Simulation summary

According to PET-MAD-S 1.6 (machine-learned potential), cubic ZrCu2Sn (Fm-3m, #225) has a volume of 16 Å³ per atom.
At the B1WC level, monoclinic BiSb3SeTe5 (Pm, #6) (using the InSb3SeTe5 cell parameters) shows a calculated band gap of 0.4 eV.
According to SCAN, In4Al2AsSb5 (P3m1) has an energy of formation of -0.2 eV per atom.
According to SCAN, orthorhombic ordered Sn0.25Ge0.25Si0.5O2 (Cmmm, #65) has a volume of 9 Å³ per atom.
At the SCAN+rVV10 level, orthorhombic ordered MgS0.2Te0.8 (Imm2, #44) shows a mean electron mass of 0.24 electron masses.
According to MACE-MPA-0 (machine-learned potential), monoclinic Cu2MgSiSeSTe2 (Cm, #8) has a shear modulus (Hill average) of 18.86 GPa, a Young's modulus (Hill average) of 50.38 GPa, a highest zone-centre vibration of the computed cell of 385.6 cm⁻¹, an energy of mixing from Cu2MgSiSe2Te2 and Cu2MgSiS2Te2 in the Fmm2 structure of -0.894 meV/atom, a Poisson's ratio (Hill average) of 0.336 and a longitudinal speed of sound in a polycrystal of 4.053 km/s.
According to PBEsol, monoclinic Sc4GeSe2Te (P2/m, #10) has a lowest optical phonon at the zone centre (negative if imaginary) of 78.49 cm⁻¹.
In experiments on Ni3Sn (Pm-3m), the volume is 13.03 Å³/atom (diffraction). According to r2SCAN, Cu3Au-type Ni3Sn has a volume of 13 Å³ per atom.
At the PBEsol level, La2LiCuSi2 (P-6m2) shows a Poisson's ratio (Hill average) of 0.238, a longitudinal speed of sound in a polycrystal of 5.075 km/s, a transverse speed of sound in a polycrystal of 2.974 km/s and an elastic Debye temperature of 353.6 K.
According to PBEsol, LiNbO3-type LiTaO3 (ε_biax = -1.6% in the (10-10) plane) (remark: without LO-TO splitting) has a top optical phonon of 915 cm⁻¹.
At the PET-OMAD-S (machine-learned potential) level, orthorhombic Hf2ZrTi3Nb3Ga3 (Cmm2, #35) shows a bulk modulus of 116 GPa.
At the r²SCAN+SOC level, hexagonal CaRhAl (P-62m, #189) shows a density of states within about 0.2 eV of the Fermi level of 0.421 states/eV per atom.
At the r2SCAN level, rhombohedral Al6GaP4As3 (R3m, #160) (remark: without LO-TO splitting) shows a top optical phonon of 472 cm⁻¹.
At the PET-OMAD-S (machine-learned potential) level, triclinic MgCd2S2Se (P1, #1) shows a lowest optical phonon at the zone centre (negative if imaginary) of 49.91 cm⁻¹.
According to MGGAC, Li2CdGeSe4 (I-42m) has a hole mass (harmonic mean over directions) of 0.741 m_e.
At the r²SCAN+rVV10 level, orthorhombic Sc2NiZnSi2 (Pmm2, #25) shows an energy of formation of -0.7 eV per atom.
At the PBEsol level, triclinic ordered Al1.5Ga0.5S3 (P1, #1) shows a bulk modulus of 34 GPa.
According to HSE06, tetragonal ordered K2Te0.5Se0.5 (P4/mmm, #123) (using the Rb4TeSe cell parameters) has a lowest optical phonon at the zone centre (negative if imaginary) of 48.93 cm⁻¹.
At the PBEsol level, brownmillerite Ba2In2O5 (ε_biax = +1% in the (001) plane) (remark: doubtful) shows a static permittivity of 16.
According to PBEsol, trigonal Sc2ZrN3 (P-3m1, #164) has a resistivity times mean free path, ρλ (along c) of 26.02 10⁻¹⁶ Ω m², a Poisson's ratio (Hill average) of 0.198, a longitudinal speed of sound in a polycrystal of 9.221 km/s, a transverse speed of sound in a polycrystal of 5.657 km/s and an elastic Debye temperature of 827.2 K.
At the PBEsol level, monoclinic ordered Ta0.5Nb0.5Mo (Pm, #6) shows a lowest optical phonon at the zone centre (negative if imaginary) of 153.5 cm⁻¹, an electron-phonon coupling constant λ of 0.292 and an electrons' mean free path at 300 K of 13.62 nm.
According to BLYP, monoclinic ordered SnS0.5Te0.5 (Cm, #8) (remark: doubtful: it relaxed to a cell whose proportions differ from the given one's by over 8%) has a volume of 34 Å³ per atom.
According to optB88-vdW, cubic CaCu2In (Fm-3m, #225) has a density of states within about 0.2 eV of the Fermi level of 0.464 states/eV per atom and a mean Fermi velocity of 7.389 10⁵ m/s.
At the HSE06 level, LaGaSe2 (P21/m) shows a calculated band gap of 1.9 eV.
At the SevenNet-l3i5 (machine-learned potential) level, orthorhombic TiNbRh4Al2 (Pmm2, #25) shows a volume of 15 Å³ per atom.
According to PBEsol, BeMn3Te4 (Cm) has a bulk modulus of 42 GPa.
According to vdW-DF2, rhombohedral PbCdSe2 (R3m, #160) has a calculated smallest direct gap of 0.848 eV.
At the PBEsol level, cubic TiNbV4 (F-43m, #216) (remark: without LO-TO splitting) shows a top optical phonon of 352 cm⁻¹.
At the HSE06 level, rhombohedral ordered Cd0.2Zn0.8Se (R3m, #160) (ε_biax = -2.25% in the (0001) plane) shows a volume of 24 Å³ per atom.
At the LC-ωPBE level, rhombohedral Ca2GaIO6 (R3, #146) shows a bulk modulus of 60 GPa.
At the rev-vdW-DF2 level, hexagonal Mn2Ge (P63/mmc, #194) (ε_biax = +0.5% in the (0001) plane) shows a volume of 13 Å³ per atom.
At the AK13 level, orthorhombic ScAsO4 (Cmmm, #65) shows a hole mass (harmonic mean over directions) of 2.274 m_e.